Calculated properties

Sm$_{3}$ScO$_{6}$ in R$\bar{3}$; DFT-r2SCAN; shear modulus: 60 GPa; Young's modulus: 158 GPa
Pb2WO5 in C2/m; DFT-r2SCAN; shear modulus: 16 GPa; Young's modulus: 42 GPa
MgZn$_{4}$Te$_{5}$ in P3m1; DFT-r2SCAN; shear modulus: 21 GPa; Young's modulus: 55 GPa
BaV$_{8}$O$_{21}$ in P$\bar{1}$; r2SCAN+U; shear modulus: 37 GPa; Young's modulus: 95 GPa
Li$_{4}$Mg in R$\bar{3}$m; r2SCAN+rVV10; shear modulus: 9 GPa; Young's modulus: 23 GPa; vs lab value: Li4Mg (alloy, Im-3m): shear modulus = 6.6 GPa (298 K, Hill average of elastic constants measured by nanoindentation), Young's modulus = 17.8 GPa (298 K, Hill average of elastic constants measured by nanoindentation)
CeNi4Al in Cmmm; DFT-r2SCAN; shear modulus: 62 GPa; Young's modulus: 162 GPa
HfZr2Pt9 in P4/mmm; DFT-r2SCAN; shear modulus: 114 GPa; Young's modulus: 296 GPa
Y4Sb3Se in Cmmm; DFT-r2SCAN; shear modulus: 43 GPa; Young's modulus: 106 GPa
LaCu$_{4}$Al$_{2}$ in Pnma; DFT (LDA); shear modulus: 42 GPa; Young's modulus: 113 GPa
Ba$_{2}$TeSe$_{3}$ in Immm; r2SCAN+rVV10; shear modulus: 18 GPa; Young's modulus: 48 GPa
Co$_{3}$Ru in Pm$\bar{3}$m; DFT-r2SCAN; shear modulus: 77 GPa; Young's modulus: 204 GPa
AlI$_{3}$Cl$_{6}$ in C2/c; r2SCAN+rVV10; shear modulus: 5 GPa; Young's modulus: 13 GPa
NiAs-type vanadium phosphide; r2SCAN+rVV10; shear modulus: 113 GPa; Young's modulus: 261 GPa
Ni5Rh4 in I4/mmm; DFT-r2SCAN; shear modulus: 107 GPa; Young's modulus: 277 GPa
TiRu$_{7}$O$_{16}$ in Immm; DFT-r2SCAN; shear modulus: 106 GPa; Young's modulus: 280 GPa
Zr$_{3}$GaO in Cmcm; r2SCAN+rVV10; shear modulus: 80 GPa; Young's modulus: 204 GPa